First-principles data

We ran PET-OMAD-S (machine-learned potential) on LaCaTeSe (P4mm) (4 + 4 superlattice) and found that its V/N is 29.2 A^3/atom.
We ran DFT (PBEsol) on ordered Mo0.5W0.5Al5 (P312) (1 + 1 superlattice) and found that its enthalpy of formation is -0.20 eV atom⁻¹.
We ran PET-OMat-S (machine-learned potential) on CsNaZn2AsP (P4mm) (1 + 1 superlattice) and found that its B0 is 24 GPa.
We ran MS0 on CdZnSb2P2 (Pm) (2 + 2 superlattice) (remark: doubtful: it includes the strain energy of another functional's geometry) and found that its enthalpy of formation is 0.25 eV atom⁻¹.
When B1 ZrC is calculated with HSE03, the theoretical band gap is 0.00 eV.
We ran DFT (PBEsol) on Sc3ZnN (Pm-3m) and found that its Poisson's ratio (Voigt–Reuss–Hill average) is 0.209, its polycrystalline longitudinal elastic wave velocity vl is 7.188 km/s, its polycrystalline shear wave velocity is 4.359 km/s and its Debye temperature from elastic constants is 563.4 K.
When VGa2PO8 (P-4) (1 + 1 superlattice) is calculated with MS0, the energy at which optical absorption first reaches 10 per micrometre is 4.356 eV, the reflectance R at λ = 589 nm is 6.759 %, the 589 nm refractive index is 1.703, the imaginary refractive index (589 nm) is 0.000, the 193 nm refractive index is 1.582 and the imaginary refractive index (193 nm) is 0.518.
When PtCu3 (Pm-3m) is calculated with MACE-MPA-0 (machine-learned potential), the enthalpy of formation is -0.14 eV atom⁻¹. In the lab, it shows a formation enthalpy of -43.2 kJ/mol, or -0.112 eV per atom.